PBE+D4 gives NaCuInS3 (Imm2) (remark: doubtful: the cell isn't fully relaxed) a volume of 19.7 Å³ per atom.

r²SCAN gives WRu3O8 (P2/m) (+4.5% equibiaxial strain in (001)) a volume of 10.9 Å³ per atom.

r²SCAN+rVV10 gives Pb2SeTe (P21/m) a volume of 31.6 Å³ per atom.

SCAN gives KInF4 (I-4m2) a volume of 16.4 Å³ per atom.

PBEsol gives In2GaN2As (Imm2) a volume of 17.4 Å³ per atom.

PET-OMAD-S (machine-learned potential) predicts that ScGeSbTe4 (I-4m2) (-0.75% biaxial strain in the (001) plane) has a volume of 29.0 Å³ per atom.

When Cu (Fm-3m) is measured, the volume is 11.81 Å³/atom (diffraction). LDA gives hcp Cu (P63/mmc) a volume of 10.9 Å³ per atom.

MACE-MPA-0 (machine-learned potential) gives GaAl2As3 (Imm2) (-1.2% strain applied along the [100] axis) a volume of 23.4 Å³ per atom.

PET-OMAD-S+D3(BJ) (machine-learned potential) gives GeSiO4 (P21/c) (-1% uniaxial strain along [001]) a volume of 8.5 Å³ per atom.

In experiments on unstrained ZnS (F-43m), the volume is 20.51 Å³/atom (diffraction). r²SCAN predicts that zincblende ZnS (-1.6% strain applied along the [110] axis) has a volume of 19.3 Å³ per atom.

MACE-MPA-0 (machine-learned potential) gives Bi2RuAlO6 (P4/mmm) a volume of 11.9 Å³ per atom.

Measurements on PbWO4 (I41/a) find a volume of 15.04 Å³/atom (290 K, diffraction). PET-OMAD-S (machine-learned potential) predicts that scheelite-type PbWO4 (I41/a) has a volume of 14.8 Å³ per atom.

PBE predicts that SnSi4 (R-3m) (+1.2% biaxial strain in the (10-10) plane) has a volume of 23.6 Å³ per atom.

SevenNet-l3i5 (machine-learned potential) gives MgHg2S3 (P3m1) a volume of 25.8 Å³ per atom.

PBEsol gives CaBi3 (Pm-3m) a volume of 29.7 Å³ per atom.

LDA gives SnCd4S4Se (I-4m2) a volume of 25.9 Å³ per atom.